formula & symmetry & case & experiment & functional & result \\
\hline
Ag2HSeI & #11 & in the unit cell of K2HSeI & - & r2SCAN & long-wavelength refractive index n∞ averaged over polarisation directions 1.948 \\
Al2MgF8 & #12 & - & - & HSE06+D3(BJ) & calculated bandgap 9.30 eV \\
Y6Co4NiPd & I4/mmm & +1.2% uniaxial strain along [100] & - & r²SCAN+rVV10 & DOS within ~0.4 eV of EF 0.463 states/eV per atom; spin polarization P close to the Fermi level 20.33 %; largest local magnetic moment (spin contribution) 1.371 Bohr magnetons \\
AlInMg3S6 & #160 & - & - & PET-OMat-S+D3(BJ) (machine-learned potential) & wavenumber of the lowest-lying optical phonon at the Brillouin zone centre (negative if imaginary) 27.32 cm-1 \\
YLaCa2 & #99 & - & - & HSE06 & incompressibility 22 GPa \\
MoP & #63 & - & MoP (P-6m2): volume = 14.35 Å³/atom (diffraction) & HSE06 & average volume per atom 13.7 A^3/atom \\
SnInMg2Sr & #107 & +1.8% [110]/[001] shear strain & - & HSE06 & wavenumber of the lowest-lying optical phonon at the Brillouin zone centre (negative if imaginary) 72.43 cm-1 \\
vacancy-ordered double perovskite SnRb2Cl6 & - & under uniaxial strain of -2% in the [001] direction & unstrained SnRb2Cl6 (Fm-3m): refractive index = 1.665 (powder, at 589 nm, grain immersion in white light) & PBEsol & wavenumber of the lowest-lying optical phonon at the Brillouin zone centre (negative if imaginary) 12.56 cm-1; orientationally averaged electronic relative permittivity εr,∞ 2.978; long-wavelength refractive index n∞ averaged over polarisation directions 1.726; birefringence Δn (ne − no) 0.001 \\
CuCoLaCa & #5 & - & - & LDA & DOS within ~0.4 eV of EF 0.793 states/eV per atom \\
Nb2Hf2TiTaSi4 & #10 & - & - & PBEsol & longitudinal wave speed cL in a polycrystal 6.156 km/s; polycrystalline transverse sound velocity 3.665 km/s; ΘD (elastic) 479.0 K \\
AlOsMoLi & #216 & - & - & PBEsol & DOS within ~0.2 eV of EF 0.130 states/eV per atom \\
TaV2N & C2/m & - & - & r²SCAN+SOC & average volume per atom 12.3 A^3/atom \\